Calculations on cubic perovskite CsCdBr₃ [Pm3̄m] with PBE+D3(BJ)+SOC yield an electron effective mass of 0.15 m_e.

With r2SCAN, we obtain for Cu (+0.8% biaxial strain in the (001) plane) an e-ph resistivity at room temperature (I ∥ ab) of 1.716 micro-ohm cm, a phonon-limited resistivity along the c axis at room temperature of 1.728 micro-ohm cm, an electron-phonon mass enhancement parameter λ of 0.126 and a mean free path le of conduction electrons at room temperature of 39.61 nm. Measurements on unstrained Cu (Fm-3m) find an electron–phonon coupling constant of 0.08 (femtosecond pump-probe reflectivity). Measurements on unstrained Cu (fcc, Fm-3m) find a resistivity of 1.72 μΩ cm (293 K) and a resistivity of 1.7 μΩ cm (293 K).

Calculations on 3C-SiC (-2.4% uniaxial strain along [110]) with PBEsol yield an atomic volume of 10.2 Å^3/atom. When unstrained SiC (F-43m) is measured, the volume is 10.35 Å³/atom (diffraction).

Calculations on ScInAl2N4 [P4mm] with B3LYP yield a calculated smallest direct gap of 2.350 eV.